First-principles data

Q: What does HSE give for GeSiC (space group P3m1)?
A: The mean atomic volume is 14 Å³/atom.

Task: estimate the PET-OMat-S (machine-learned potential) result for Ni3InSn2 (space group P6/mmm) (under biaxial strain of -1.5% in the (0001) plane).
Answer: mean atomic volume 17 Å³/atom

Task: estimate the GGA-PBEsol result for Sc2Co3Ga (space group R-3m).
Answer: mean atomic volume 14 Å³/atom

Q: What does bond-order (force field) give for hexagonal cadmium telluride?
A: The mean atomic volume is 34 Å³/atom.
When CdTe (F-43m) is measured, the volume is 34.01 Å³/atom (diffraction).

Task: estimate the OFR2 result for MgTiCu4In2 (space group P4/mmm).
Answer: mean atomic volume 15 Å³/atom

Q: What does r²SCAN give for half-Heusler MgCuSb (space group F-43m)?
A: The mean atomic volume is 20 Å³/atom.
Measurements on it find a volume of 19.55 Å³/atom (diffraction).

Q: What does optB86b-vdW give for ordered Sn0.125Ge0.125Si0.75 (space group Cm)?
A: The mean atomic volume is 22 Å³/atom.

Task: estimate the GGA-PBEsol result for BaCaBiF (space group P4/nmm).
Answer: mean atomic volume 29 Å³/atom

Q: What does GGA-PBEsol give for ZnGaNO (space group Pca2_1)?
A: The mean atomic volume is 12 Å³/atom.

Q: What does SG4 give for Ca3SeC3 (space group P-6m2) (-2.25% uniaxial strain along [0001])?
A: The mean atomic volume is 18 Å³/atom.

Q: What does r2SCAN+rVV10 give for HfIrSi2 (space group Pmn2_1)?
A: The mean atomic volume is 15 Å³/atom.

Q: What does r²SCAN give for Zr3Te (space group Pm-3m)?
A: The mean atomic volume is 22 Å³/atom.

Task: estimate the GFN1-xTB (tight binding) result for B2NP (space group I-42d) (uniaxial strain ε = -2% along [100]).
Answer: mean atomic volume 9 Å³/atom

Q: What does HSE give for TaGeP (space group P4/nmm)?
A: The mean atomic volume is 16 Å³/atom.

Task: estimate the GGA-PBEsol result for Zn2SnPbSb4 (space group I-4) (under an applied pressure of 6 GPa).
Answer: mean atomic volume 29 Å³/atom

Task: estimate the vdW-DF2 result for Ta3Nb3As3Sb2P (space group C2) (at 6 GPa).
Answer: mean atomic volume 19 Å³/atom

Q: What does r²SCAN give for RuPd5 (space group P-62m)?
A: The mean atomic volume is 15 Å³/atom.

Task: estimate the r²SCAN result for rutile ruthenium dioxide.
Answer: mean atomic volume 10 Å³/atom
In the lab, it shows a volume of 10.45 Å³/atom (diffraction).

Task: estimate the r²SCAN result for ordered Mg0.2Zn0.8S0.6Te0.4 (space group Imm2) (uniaxial strain ε = -2% along [100]).
Answer: mean atomic volume 23 Å³/atom

Task: estimate the BEEF-vdW result for ordered Ba0.5Sr0.5Sc2S2Se2 (space group C222) (under an applied pressure of 4 GPa).
Answer: mean atomic volume 27 Å³/atom

Q: What does LDA give for gamma-indium monoselenide (space group R3m)?
A: The mean atomic volume is 28 Å³/atom.

Q: What does r²SCAN give for ordered Sc0.5In0.5N (space group C2/m) (uniaxial strain ε = -1.2% along [001])?
A: The mean atomic volume is 12 Å³/atom.

Q: What does LDA give for CaMgTl2BrCl5 (space group P1) (remark: doubtful)?
A: The mean atomic volume is 25 Å³/atom.

Q: What does GGA-PBEsol give for La3ZnGa2 (space group P4/mmm)?
A: The mean atomic volume is 25 Å³/atom.

Task: estimate the HSEsol result for Ru4Zn3NiP4 (space group P-43m).
Answer: mean atomic volume 13 Å³/atom

Q: What does GGA-PBEsol give for Y2ZnAl (space group Fm-3m)?
A: The mean atomic volume is 22 Å³/atom.

Task: estimate the SevenNet-0 (machine-learned potential) result for monocalcium aluminate (space group P2_1/m).
Answer: mean atomic volume 11 Å³/atom
As measured, CaAl2O4 (P21/c) has a volume of 12.73 Å³/atom (diffraction).

Task: estimate the PET-OMAD-S (machine-learned potential) result for ScNi2Si2 (space group Fmmm).
Answer: mean atomic volume 14 Å³/atom

Q: What does PET-OMAD-S (machine-learned potential) give for ZnGa2SiAs4 (space group I-42m) (under biaxial strain of -2% in the (100) plane)?
A: The mean atomic volume is 22 Å³/atom.

Q: What does Stillinger-Weber (force field) give for Zn4Cd2Te5Se (space group Cm)?
A: The mean atomic volume is 29 Å³/atom.

Task: estimate the GGA-PBEsol result for RuIrGe2 (space group Pmc2_1).
Answer: mean atomic volume 15 Å³/atom

Q: What does HSE give for anticotunnite lithium oxide?
A: The mean atomic volume is 8 Å³/atom.
When Li2O (Fm-3m) is measured, the volume is 8.26 Å³/atom (diffraction).